formula & space group & system & method & cell volume per atom [Å3/atom] & experiment \\
\hline
Re$_{3}$Os & Pm$\bar{3}$n & - & PBEsol & 14.6 & - \\
alpha-Ta & - & biaxially strained by +1.5% in the (001) plane & EAM (force field) & 18.3 & unstrained Ta (Im-3m): volume = 18.01 Å³/atom (diffraction) \\
Lu & P6$_{3}$/mmc & - & PBEsol & 27.5 & volume = 29.69 Å³/atom (diffraction) \\
Sn$_{3}$Se$_{2}$Te & P$\bar{3}$m1 & - & PBEsol & 27.8 & - \\
ordered Sn$_{0.25}$Si$_{0.75}$ & R3m & - & PBEsol & 23.3 & - \\
CaAl2Si2-type BaCd$_{2}$As$_{2}$ & - & - & LDA & 25.9 & - \\
hexagonal Li3P & P63/mmc & -2% biaxial strain in the (0001) plane & PET-OMat-S (machine-learned potential) & 14.0 & unstrained Li3P (P63/mmc): volume = 14.63 Å³/atom (167 K, diffraction) \\
CdZnO2 & I41/amd & - & PBEsol & 11.5 & - \\
wurtzite ZnO & - & - & AM05 & 11.9 & volume = 11.90 Å³/atom (298 K, diffraction) \\
Zr$_{3}$Al & Pm$\bar{3}$m & pressure: 2 GPa & PBEsol & 19.9 & Zr3Al (Pm-3m) at ambient pressure: volume = 21.18 Å³/atom (diffraction) \\
AlB2-type TiB$_{2}$ & P6/mmm & biaxially strained by +2% in the (0001) plane & PBE & 8.8 & unstrained TiB2 (P6/mmm): volume = 8.55 Å³/atom (diffraction) \\
galena (PbS) & - & biaxially strained by +3.6% in the (001) plane & r2SCAN & 28.4 & unstrained PbS (Fm-3m): volume = 25.86 Å³/atom (120 K, diffraction) \\